Simulation summary

* CaCdZnO3 (P21/m): r²SCAN volume 12.0 Å³ per atom
* Hg2GaAl (C2/m): HSE03 density of states within about 0.2 eV of the Fermi level 0.354 states/eV per atom, shear modulus (Hill average) 12.95 GPa, Young's modulus (Hill average) 35.64 GPa, Poisson's ratio (Hill average) 0.376, longitudinal speed of sound in a polycrystal 2.568 km/s, transverse speed of sound in a polycrystal 1.147 km/s
* Sr2CaO3 (P-3m1): PBEsol+D3 (remark: doubtful: it includes the strain energy of another functional's geometry) formation energy -2.92 eV per atom
* Mg4SnSe5 (Immm): MS1 volume 22.1 Å³ per atom
* TlIn4Br5 (Immm): PBEsol volume 34.4 Å³ per atom
* Mg2ScPt3 (P4/mmm): SG4 density of states within about 0.2 eV of the Fermi level 0.301 states/eV per atom, elastic constant C11 153.9 GPa, elastic constant C12 155.6 GPa, elastic constant C13 100.3 GPa, elastic constant C33 253.4 GPa, elastic constant C44 68.62 GPa
* RbKAu2C4 (I4/mmm): rSCAN calculated band gap 2.12 eV
* BiSb3Se2Te4 (Pm): r2SCAN+rVV10 (remark: doubtful: the gap is so narrow that the bands may be inverted) hole mass (harmonic mean over directions) 0.116 m_e
* BaO (P42/mnm): r²SCAN volume 27.1 Å³ per atom
* TaWSe3Te (P3m1), under +1.5% shear between [0001] and [1-100]: rVV10 lowest optical phonon at the zone centre (negative if imaginary) 17.75 cm⁻¹
* ZrPtGe (P-62m): MACE-MPA-0 (machine-learned potential) shear modulus (Hill average) 63.03 GPa, Young's modulus (Hill average) 166.9 GPa, elastic constant C11 231.8 GPa, elastic constant C12 118.1 GPa, elastic constant C13 131.7 GPa, elastic constant C33 198.2 GPa
* Hf4CuZnN2 (P-6m2): HSE06 volume 15.5 Å³ per atom
* Ni3Zn3Si (R-3m): PBEsol shear modulus (Hill average) 50.00 GPa, Young's modulus (Hill average) 135.6 GPa, elastic constant C11 276.2 GPa, elastic constant C12 124.8 GPa, elastic constant C13 86.22 GPa, elastic constant C33 271.2 GPa
* BaSr2La (P4/mmm): BLYP (remark: doubtful: it relaxed to a cell whose proportions differ from the given one's by over 8%) formation energy 0.06 eV per atom
* tetragonal scheelite BiVO4: r2SCAN+rVV10 volume 12.6 Å³ per atom; vs experiment: BiVO4 (Pbcn): volume 13.51 Å³/atom (diffraction)
* Heusler FeCo2Ge, +1.2% axial strain in the [110] direction: r²SCAN (remark: without LO-TO splitting) highest zone-center phonon 256 cm⁻¹